Simulation summary

Hf3Ti3PtAl2 [Amm2, no. 38] | GGA-PBEsol | E_f -0.41 eV atom⁻¹
Ag3Cu3Sn2 [Amm2, no. 38], (001) biaxial strain, ε_∥ = +1.6%, ε_⊥ = 0 | GGA-PBEsol (remark: doubtful) | strain-induced change in total energy 5.808 meV/atom
Sr2HfPbO6 [P4/mmm, no. 123] | GGA-PBE (remark: doubtful) | orientationally averaged effective hole mass (harmonic average) 1.237 mₑ
HgSn2ZnO4 [P4/nmm] | rVV10 | a 3.924 Å | lattice parameter c 17.18 Å | D_calc 7.125 g/cc | average distance from each atom to its closest neighbor 2.169 Å
CoFe [Pm-3m, no. 221] | BLYP | DOS within ~0.2 eV of E_F 0.733 states/eV per atom | spin polarisation in the vicinity of the Fermi level -65.71 % | maximum spin magnetic moment on a single atom 2.716 Bohr magnetons [observed: ordered moment 3 μB (B2, for Fe, ordered alloy, approximate value, polarised neutron diffraction)]
Mg3NiSi2O8 [Pmc21, no. 26] | SevenNet-l3i5 (machine-learned potential) | K_0 120 GPa
Ta3NbC2N2 [P3m1, no. 156], uniaxial strain ε = +2% along [0001] | LDA | DOS within ~0.2 eV of E_F 0.591 states/eV per atom
gallium(III) phosphide (GaP) | LAK | electron band mass 0.32 mₑ [observed: electron mass 0.25 m_e (n-type, cyclotron mass, B along [100], pulsed-field cyclotron resonance)]
Na6CoSi2O8 [P-1, no. 2] | PBE+U | a 5.744 Å | b-axis lattice constant 6.016 Å | lattice parameter c 7.112 Å
Pd3In2Bi2 [C2/m, no. 12] | SevenNet-0 (machine-learned potential) | minimum optical phonon frequency ω_min at the Γ point (imaginary modes negative) 42.88 cm^-1
full-Heusler TiCo2Sn | GGA-PBEsol | E_f -0.43 eV atom⁻¹ [observed: formation enthalpy -154 kJ/mol, or -0.398 eV/atom (powder, 298 K, high-temperature direct synthesis calorimetry)]
LaNbO4 [P-4m2] | GGA-PBEsol | E_f -2.94 eV atom⁻¹
Al3Te2S [I4/mmm, no. 139], pressure: 3 GPa | SevenNet-l3i5 (machine-learned potential) | atomic volume 21.1 Å^3/atom
BaMnSb2 [I4/mmm, no. 139], uniaxial strain ε = +0.5% along [110] | SevenNet-l3i5 (machine-learned potential) | atomic volume 31.1 Å^3/atom [observed: unstrained BaMnSb2 (I4/mmm): volume 31.22 Å³/atom (diffraction)]
Hg2STe [P3m1, no. 156] | Stillinger-Weber (force field) | atomic volume 29.0 Å^3/atom
BaGdAgTe3 [Cmcm, no. 63] | PBE+U | atomic volume 33.3 Å^3/atom
WMoN2 [P-3m1] | r²SCAN (remark: doubtful: it includes the strain energy of another functional's geometry) | relative energy vs. Cm ordering 17.19 meV/atom
InGa5Te6, 2D form | r²SCAN | electron affinity (EA) 3.51 eV
CuSbTe2 [P3m1] | PET-OMat-S (machine-learned potential) | atomic volume 32.3 Å^3/atom
TiMoCo4 [F-43m], +1% uniaxial strain along [111] | optB88-vdW | DOS within ~0.2 eV of E_F 1.761 states/eV per atom
HfSnO4 [R-3m, no. 166] | MACE-MPA-0 (machine-learned potential) | atomic volume 11.0 Å^3/atom
TaNbW2S8 [Pm, no. 6] | r²SCAN | atomic volume 18.6 Å^3/atom
cubic Pt3Al, (001) plane strained biaxially by -1.6% | MEAM (force field) | atomic volume 14.3 Å^3/atom
tin(II) telluride (SnTe), 2D form | r²SCAN | electron affinity (EA) 3.26 eV